Q: What does PET-MAD-S 1.6 (machine-learned potential) give for monoclinic ordered Cs0.5KRb0.5AuP (No. 6)?
A: The lowest optical-branch frequency at the BZ center (negative for an imaginary mode) is 43.13 1/cm.

Task: estimate the DFT-PBEsol result for Al2PSb (R3m) (+0.75% uniaxial strain along [0001]).
Answer: average volume per atom 24.7 A^3/atom

Task: estimate the DFT (LDA) result for tetragonal In2NiCu (No. 123).
Answer: electronic density of states near the Fermi level (within about 0.2 eV) 0.259 states/eV per atom and average Fermi velocity 9.823 10⁵ m/s

Q: What does DFT-PBEsol give for monoclinic La2AgAuIn2Ga4 (No. 5) (+1.6% (001) biaxial strain, out-of-plane dimension fixed)?
A: The electronic density of states near the Fermi level (within about 0.2 eV) is 0.306 states/eV per atom, the energy relative to the unstrained structure is 6.557 meV per atom and the mean in-plane stress σ_∥ (positive = tensile) is 2.844 GPa.

Task: estimate the DFT-r2SCAN result for rock-salt HfC ([110] axis strained by +1.5%, remaining dimensions unchanged).
Answer: ρ(300 K) 14.4 uOhm cm
As measured, unstrained HfC (Fm-3m) has a resistivity of 37 μΩ cm (295 K, handbook value).

Task: estimate the PET-OMat-S (machine-learned potential) result for B3 BeSe (-0.8% isotropic strain within the (110) plane).
Answer: energy relative to the unstrained structure 1.185 meV per atom and mean in-plane stress σ_∥ (positive = tensile) -1.398 GPa

Task: estimate the DFT-PBEsol result for tetragonal PdAuCu (No. 107).
Answer: formation energy from the elements -0.11 eV atom⁻¹

Q: What does DFT-HSE06 give for orthorhombic Cu2CdHfSe2Te2 (No. 42)?
A: The average volume per atom is 27.6 A^3/atom.

Q: What does DFT-PBEsol give for tetragonal LuScSi (No. 139)?
A: The stiffness matrix element C33 is 207.6 GPa, the stiffness matrix element C44 is 48.33 GPa, the Hill-averaged Poisson ratio is 0.234, the polycrystalline P-wave velocity is 4.803 km s⁻¹, the polycrystalline shear wave velocity is 2.831 km s⁻¹ and the elastic Debye temperature θ_D is 338.5 K.

Q: What does r2SCAN+SOC give for monoclinic WNbGeSi3 (No. 8) (remark: doubtful: it includes the strain energy of another functional's geometry)?
A: The formation energy from the elements is -0.28 eV atom⁻¹.

Task: estimate the DFT-r2SCAN result for rhombohedral MgCd2WO6 (No. 146) (under an applied pressure of 7.5 GPa).
Answer: relative volume change -4.653 %

Q: What does MS2 give for trigonal BaTa2O6 (No. 162)?
A: The formation energy from the elements is -3.01 eV atom⁻¹.

Q: What does DFT-HSE06 give for Al2TaNbS8 (Immm)?
A: The formation energy from the elements is -0.95 eV atom⁻¹.

Task: estimate the DFT (LDA) result for monoclinic Rh2Co3Ni (No. 12) ([001] axis strained by +2%, remaining dimensions unchanged).
Answer: net spin moment 1.08 μB per atom

Q: What does DFT-PBEsol give for ZrTaV2Ge2 (P4mm)?
A: The stiffness matrix element C33 is 351.8 GPa, the stiffness matrix element C44 is 84.93 GPa, the direction-averaged Drude plasma frequency is 3.626 eV, the intraband plasma frequency ω_p (E ∥ ab) is 3.953 eV, the bare c-axis plasma frequency ω_p,c is 2.861 eV and the ρ × λ (directional average) is 16.05 10⁻¹⁶ Ω m².

Q: What does MS1 give for monoclinic CsC2O2 (No. 12) (ε_[010] = -1.2%, uniaxial)?
A: The average volume per atom is 19.9 A^3/atom.

Q: What does DFT-PBEsol give for triclinic ZnTaVO6 (No. 1)?
A: The average volume per atom is 14.2 A^3/atom.

Task: estimate the DFT (LDA) result for tetragonal SrGa2S4 (No. 97).
Answer: highest zone-center phonon frequency of the computed cell 412.2 1/cm

Task: estimate the DFT (LDA) result for rhombohedral Mg3InAlS6 (No. 160).
Answer: calculated E_g^dir 0.764 eV

Q: What does optPBE-vdW give for hexagonal Ag2B (No. 194)?
A: The formation energy from the elements is 0.77 eV atom⁻¹.

Task: estimate the GW (G0W0 from r2SCAN) result for trigonal ordered Sc0.5In0.25Ga0.25N (No. 156) (ε_[0001] = -0.8%, uniaxial).
Answer: calculated E_g^dir 2.496 eV

Q: What does PBEsol+D3(BJ)-ATM give for cubic LiRh2In (No. 225)?
A: The electronic density of states near the Fermi level (within about 0.2 eV) is 0.826 states/eV per atom and the average Fermi velocity is 4.608 10⁵ m/s.

Task: estimate the DFT-PBEsol result for LaNiZn4 (P-6m2).
Answer: formation energy from the elements -0.33 eV atom⁻¹

Q: What does SevenNet-0 (machine-learned potential) give for monoclinic ordered Sn0.25Si0.375Ge0.375 (No. 6) (ε_[001] = +1%, uniaxial)?
A: The average volume per atom is 25.1 A^3/atom.

Q: What does DFT-r2SCAN give for monoclinic Al5N2SbP2 (No. 8)?
A: The mean interatomic distance between phosphorus and its 4 nearest neighbouring atoms is 2.350 Å and the mean interatomic distance between antimony and its 4 nearest neighbouring atoms is 2.616 Å.

Task: estimate the DFT-r2SCAN result for BaSrMg (F-43m) (on the lattice of BaSrIn).
Answer: electronic density of states near the Fermi level (within about 0.2 eV) 1.545 states/eV per atom, average Fermi velocity 2.716 10⁵ m/s, direction-averaged Drude plasma frequency 2.610 eV and ρ × λ (directional average) 21.19 10⁻¹⁶ Ω m²

Task: estimate the DFT-r2SCAN result for cubic KTaO3 ([110], [001] shear strain component = +1.2%) (remark: without LO-TO splitting).
Answer: highest-frequency Γ mode without LO–TO splitting 536 1/cm
Measurements on unstrained KTaO3 (cubic perovskite, Pm-3m) find a highest zone-centre phonon of 838 cm⁻¹ (232 K, infrared reflectance).

Q: What does SCAN+rVV10 give for rhombohedral Ba2In3Ge (No. 166)?
A: The formation energy from the elements is -0.58 eV atom⁻¹.

Task: estimate the DFT-PBEsol result for orthorhombic Mn3CoNi2 (No. 47) (remark: not the ground state).
Answer: lowest optical-branch frequency at the BZ center (negative for an imaginary mode) 131.1 1/cm

Task: estimate the HSE06+D3(BJ) result for orthorhombic InSbSe3 (No. 36) ([100] axis strained by +3%, remaining dimensions unchanged).
Answer: calculated E_g^dir 1.297 eV
In the lab, unstrained InSbSe3 (Pnma) shows a band gap of 0.92 eV (optical measurement).

Task: estimate the DFT-PBEsol result for rhombohedral W4Nb3 (No. 166).
Answer: ρ(300 K) 4.3 uOhm cm

Task: estimate the DFT-HSE06 result for orthorhombic Y4AsP2Te (No. 65).
Answer: elastic Debye temperature θ_D 373.2 K